Simulation summary

tetragonal ordered GaAs0.5Sb0.5 (P-4m2), with the lattice vectors of In2AsSb / r2SCAN+D3(BJ) / bulk modulus K 20 GPa
tetragonal Li2PtH4 (I4/mmm) / PBEsol / formation energy per atom -0.45 eV per atom
rhombohedral MoSn3S7Te (R3m) / SevenNet-0 (machine-learned potential) / formation energy per atom -0.42 eV per atom
tetragonal RbScCuN2 (P-4m2) / r2SCAN / electronic density of states near the Fermi level (within about 0.2 eV) 0.175 states/eV per atom / degree of spin polarisation around EF 34.74 % / max. atomic spin moment ms 0.368 μ_B
CsCl-type ruthenium monosilicide / PBEsol / lattice constant a 2.911 Å / density 8.696 g cm⁻³ / average distance from each atom to its closest neighbor 2.521 Å [lab value: a = 2.9 Å (α, CsCl type), density 8.5 g/cm³ (β, B2)]
tetragonal SnCdO2 (P4mm), with the lattice vectors of SnZnO2 / SCAN / conduction-band effective mass 0.35 mₑ
Ge2MoCrS6, two-dimensional crystal / PBEsol (remark: not the ground state) / electronic density of states near the Fermi level (within about 0.2 eV) 0.392 states/eV per atom / degree of spin polarisation around EF 51.75 % / max. atomic spin moment ms 2.611 μ_B
4H-germanium, under biaxial strain of -1.2% in the (0001) plane / Tersoff (force field) / cell volume per atom 22.2 Å^3/atom [lab value: unstrained Ge (Fd-3m): volume 22.64 Å³/atom (298 K, diffraction)]
cubic K2SeBr6 (potassium hexabromoselenate(IV)) (Fm-3m) / LDA / cell volume per atom 29.0 Å^3/atom [lab value: volume 30.91 Å³/atom (diffraction)]
trigonal Se (elemental selenium) (P3121) / LDA / elastic stiffness coefficient c33 119.2 GPa / elastic stiffness coefficient c44 48.31 GPa / Poisson's ratio (Voigt–Reuss–Hill average) 0.234 / longitudinal sound velocity vl (polycrystalline) 3.583 km/s / polycrystalline shear wave velocity 2.112 km/s / Debye temperature derived from elastic moduli 245.4 K [lab value: C33 83.6 GPa (single crystal), C44 14.9 GPa (hexagonal, single crystal, 300 K), Poisson's ratio 0.27 (trigonal, isotropic value calculated from elastic data), longitudinal speed of sound 3350 m/s, or 3.35 km/s (293 K), Debye temperature 150 K (hexagonal); Se (amorphous): transverse speed of sound 0.96 km/s (290 K)]
In2ScBN4 (Cm) / PBEsol / directionally averaged hole effective mass (harmonic mean) 0.275 mₑ
tetragonal NiPd (P4/mmm), P4/mmm-ordered, unlike-pair fraction 22% / PBE / electronic density of states near the Fermi level (within about 0.4 eV) 1.449 states/eV per atom / degree of spin polarisation around EF -51.13 % / max. atomic spin moment ms 0.746 μ_B
In3AsSb2 (I-4m2) / PET-OMat-S (machine-learned potential) / cell volume per atom 34.2 Å^3/atom
trigonal ordered W0.5Mo0.5SSe (P3m1), under 1 GPa / PET-MAD-S 1.6+D3(BJ) (machine-learned potential) / cell volume per atom 18.8 Å^3/atom
tetragonal GeBiSbS4 (I-4m2) / PBE (remark: doubtful: it includes the strain energy of another functional's geometry) / formation energy per atom -0.18 eV per atom
GaN (gallium mononitride), under biaxial strain of +3% in the (0001) plane / PBEsol / perpendicular strain ε⊥ along the (0001) normal -1.411 %
trigonal ordered Sn2Ge0.5Si0.5O4 (P3m1) / SevenNet-0 (machine-learned potential) / cell volume per atom 17.1 Å^3/atom
orthorhombic PdNi6CuIn4 (Pmm2) / r2SCAN / electronic density of states near the Fermi level (within about 0.4 eV) 0.649 states/eV per atom
rhombohedral RuNiAg2 (R3m) / MACE-MPA-0 (machine-learned potential) / lowest q = 0 optical phonon frequency ν_opt (minus sign if imaginary) 53.27 cm⁻¹
orthorhombic SnPbSi2O8 (Imm2) / LDA / computed minimum direct band gap 1.217 eV
TiPdSi2 (Pmc21), +1% biaxial strain in the (100) plane / PBEsol / lattice constant a 3.682 Å / lattice parameter b 4.814 Å / lattice constant c 6.607 Å / density 5.969 g cm⁻³ / average distance from each atom to its closest neighbor 2.455 Å / shortest Pd–neighbor distance in the first coordination shell 2.446 Å
monoclinic Na2TiO3 (C2/c), under uniaxial strain of -0.5% in the [001] direction / PBEsol / lattice constant a 5.302 Å / lattice parameter b 9.189 Å / lattice constant c 10.85 Å / density 3.615 g cm⁻³ / average distance from each atom to its closest neighbor 2.068 Å / shortest Ti–neighbor distance in the first coordination shell 1.972 Å [lab value: unstrained Na2TiO3 (phase not stated): density 3.19 g/cm³]
trigonal ordered AlTe0.5Se0.25S0.25 (P31m) / r2SCAN+D3(BJ) (remark: doubtful: it includes the strain energy of another functional's geometry) / energy relative to the ordered P3m1 structure -3.715 meV/atom
FeAsO4 (Cmcm) / r2SCAN (remark: doubtful: it includes the strain energy of another functional's geometry) / formation energy per atom -1.45 eV per atom [lab value: FeAsO4 (P21/c): formation enthalpy -899 kJ/mol (298.15 K, calorimetry)]